Calculated properties

compound & symmetry & system & method & remark & incompressibility [GPa] & lab value \\
\hline
tetragonal Cs$_{2}$Sr$_{2}$PAs & P4mm & - & MACE-MPA-0 (machine-learned potential) & - & 17 & - \\
trigonal Ni$_{7}$Cu$_{2}$ & P-31m & - & MEAM (force field) & - & 178 & - \\
HfTa2N & P4/nmm & - & PBEsol & - & 228 & - \\
FePt3Ni2 & Cmmm & - & SevenNet-0 (machine-learned potential) & - & 211 & - \\
cubic V$_{3}$PtN & Pm-3m & - & PBEsol & - & 273 & - \\
trigonal Pb$_{3}$SeTe$_{2}$ & P-3m1 & - & PBEsol & - & 48 & - \\
IrPt & I41/amd & - & r²SCAN & - & 326 & Ir0.5Pt0.5 (fcc solid solution, Fm-3m): bulk modulus 321 GPa (300 K, synchrotron XRD in diamond anvil cell) \\
TaMnIrRh & I-4m2 & - & PET-OMat-S (machine-learned potential) & doubtful: it relaxed to a cell whose proportions differ from the given one's by over 8% & 200 & - \\
rhombohedral Pb$_{2}$SnCdTe$_{4}$ & R3m & ordered R3m structure with 30% unlike-atom pairs & PET-OMAD-S (machine-learned potential) & - & 43 & - \\
Ca2CoAu3 & C2/m & - & PBEsol & - & 95 & - \\
tetragonal Nb$_{8}$In & I4/mmm & - & PBEsol & - & 171 & - \\
Ru2CoSi & F-43m & - & r²SCAN & doubtful: the cell is unstable against strain in DFT & 233 & - \\
tetragonal Sr$_{2}$PdH$_{4}$ & I4/mmm & - & PBEsol & - & 42 & - \\
TaV3Pd4 & P-1 & - & PET-OMAD-S (machine-learned potential) & - & 204 & - \\
monoclinic Hf$_{4}$Si$_{5}$Ge$_{3}$ & Cm & - & PBEsol & - & 132 & - \\
Ni2CuTi5 & Imm2 & - & PBEsol & - & 145 & - \\
trigonal LiTiSe$_{2}$ & P-3m1 & 4 GPa & PET-OMat-S (machine-learned potential) & - & 66 & - \\
orthorhombic Cd$_{3}$Hg$_{2}$Se$_{5}$ & Imm2 & - & PBEsol & - & 52 & - \\
Zr$_{2}$AlC MAX phase & P6$_{3}$/mmc & - & HSE06 & - & 135 & - \\
cubic Y$_{4}$P$_{3}$Bi & Pm-3m & - & r²SCAN & - & 80 & - \\
tetragonal Pd$_{9}$InSn$_{2}$ & P4/mmm & - & PET-OMat-S (machine-learned potential) & - & 143 & - \\
trigonal BaGd$_{2}$Se$_{3}$ & P-3m1 & constrained to the BaLa$_{2}$Se$_{3}$ lattice & PBEsol & - & 40 & - \\
orthorhombic ZrGe$_{3}$ & Cmcm & - & PET-MAD-S 1.6 (machine-learned potential) & - & 102 & - \\
cubic CdSb$_{2}$ & Pa-3 & - & LDA & - & 59 & - \\
Ti2TaNbCo2Al10 & I4/mmm & - & MACE-MPA-0 (machine-learned potential) & doubtful: this method may have relaxed the cell to another structure than the given one & 130 & - \\
rhombohedral Sc$_{5}$SeP$_{4}$ & R-3m & - & PBEsol & - & 100 & - \\
full-Heusler ZrCo$_{2}$Ga & - & - & r²SCAN & - & 171 & - \\
monoclinic Ta$_{5}$Mo$_{2}$ & C2/m & - & HSE06 & - & 223 & - \\
SrAl2SnO6 & P-3m1 & - & rev-vdW-DF2 & - & 144 & - \\
monoclinic IrCuS$_{4}$ & P2/m & - & PBEsol & - & 61 & - \\
CoIrPt4 & Cmmm & - & MACE-MPA-0 (machine-learned potential) & - & 265 & - \\
trigonal antimony(III) iodide & P-31m & - & r2SCAN+rVV10 & - & 12 & - \\